First-principles data

DFT-PBEsol gives the (010) surface of GaTaO4 [Pna21] (13.9 Å film) a calculated energy band gap of 3.17 eV. As measured, bulk GaTaO4 (P2/c) has a band gap of 4.61 eV (powder, diffuse reflectance). SCAN predicts that the (110) facet of rubidium gold carbide RbAuC₂ [No. 123] (15.8 Å slab) has a calculated energy band gap of 2.18 eV. DFT (LDA) predicts that Cs₂PbCl₂Br₂ [No. 139] has a calculated energy band gap of 2.44 eV. vdW-DF3-opt2 predicts that the Rh-Ni compound Rh₈Ni [No. 139] has a calculated energy band gap of 0.00 eV. r2SCAN+rVV10 predicts that the (100) facet of Sr-Pd-Ni-Al compound SrPdNiAl₅ [No. 44] (10.1 Å slab) has a calculated energy band gap of 0.00 eV. HSE12s gives the (101̄0) facet of calcium palladium indium germanide Ca₃Pd₂In₃Ge [No. 189] (6.6 Å slab) a calculated energy band gap of 0.00 eV. hybrid DFT (HSE06) predicts that the (101) facet of Mo-Ir-Al compound MoIr₅Al₄ [No. 123] (8.6 Å slab) has a calculated energy band gap of 0.00 eV. HSE06+D3 predicts that ReSeTe [P-1] has a calculated energy band gap of 1.21 eV. mBEEF predicts that a GaAlPSb(010) slab [No. 8] (10.2 Å slab) has a calculated energy band gap of 1.13 eV. vdW-DF2 predicts that the (101̄1) facet of calcium zinc phosphide CaZn₂P₂ [No. 164] (9.2 Å slab) has a calculated energy band gap of 1.12 eV. r2SCAN+SOC gives the (010) facet of Pd-Au-Sn compound PdAu₂Sn₄ [No. 12] (10.4 Å slab) a calculated energy band gap of 0.00 eV. hybrid DFT (HSE06) predicts that the potassium chromium sulfide KCrS₂ [No. 164] has a calculated energy band gap of 2.40 eV.